Simulation summary

LiRaFeF6 (space group P312), (11-20) surface, 10.6 Å film / r2SCAN+rVV10 / electron affinity 4.95 eV
monoclinic HfSn₂PtSe₈ (space group Cm), sheet, 1-layer / r2SCAN+rVV10 / electron affinity 4.88 eV
cubic Fe (001) (space group Fm3̄m), 6.8 Å slab / vdW-DF-C09 (remark: doubtful: it includes the strain energy of another functional's geometry) / surface energy 3.57 J/m² [experiment: Fe (phase not stated): mean surface energy 1.915 J/m² (at high temperature, in vacuum or inert gas, zero creep)]
trigonal LaAgCdP₂ (space group P3m1), Mg_Ag, site fraction 1/9 / r2SCAN+rVV10 (remark: doubtful) / substitution energy -0.59 eV
Ni2AgCuIn2 (space group P3m1), (11-20) surface, 4.3 Å film / DFT (r2SCAN) / work function 4.17 eV
MgLaNiAl, (110) film, approximately 8 Å thick, indexed in the unit cell of the ordered structure / hybrid DFT (HSE06) / work function 4.04 eV
cubic Cs₂PoI₆ (111) (space group Fm3̄m), 6.8 Å slab / hybrid DFT (HSE06) / calculated smallest direct gap 2.875 eV
tetragonal BaIn₂Sb (space group P4mm), neutral v_Sb, 32-atom simulation cell, with respect to the elemental phases / DFT (PBEsol) / defect formation energy 1.62 eV
Mn₂AlB₂ MAB phase, Pd_Al, site fraction 1/5 / DFT (PBEsol) (remark: doubtful: it relaxed to a cell whose proportions differ from the given one's by over 8%) / density of states within about 0.4 eV of the Fermi level 0.722 states/eV per atom / spin polarisation near the Fermi level 2.15 % / net spin moment of the cell 0.927 μB / largest spin moment on one atom 0.111 μB
In3Ga3P2As4 (space group P3m1), neutral P-on-Ga antisite (site 3 of 3), 48-atom cell / DFT (r2SCAN) / mean outward shift of the defect site's first shell of neighbours -0.009 Å / largest shift of a host atom 0.161 Å
Nb3In (space group P4/mmm), (110) surface, 9.6 Å film / DFT (r2SCAN) / calculated band gap 0.00 eV [experiment: bulk Nb3In (Pm-3n): band gap 0 eV (a metal, no gap)]
FePtPdNi (space group R3m), (11-20) surface, 4.0 Å film / DFT (r2SCAN) / net moment 1.27 μB per atom
orthorhombic La₄Ni₃Sb₈ (space group Fmm2), Cd_Sb (site 3 of 3), site fraction 1/16 / DFT (r2SCAN) / density of states within about 0.4 eV of the Fermi level 0.549 states/eV per atom
Ba5Al5P (space group P-6m2), Sr substituting for Ba (9-fold site), 1 in 15 / BEEF-vdW / density of states within about 0.4 eV of the Fermi level 0.407 states/eV per atom
tetragonal MgY₂Ga₂ (100) (space group P4/mbm), 14.6 Å slab / DFT (PBEsol) / density of states within about 0.2 eV of the Fermi level 0.829 states/eV per atom
tetragonal Mg₂ZnN₂ (110) (space group I4/mmm), 6.6 Å slab / DFT (LDA) / surface energy 0.83 J/m²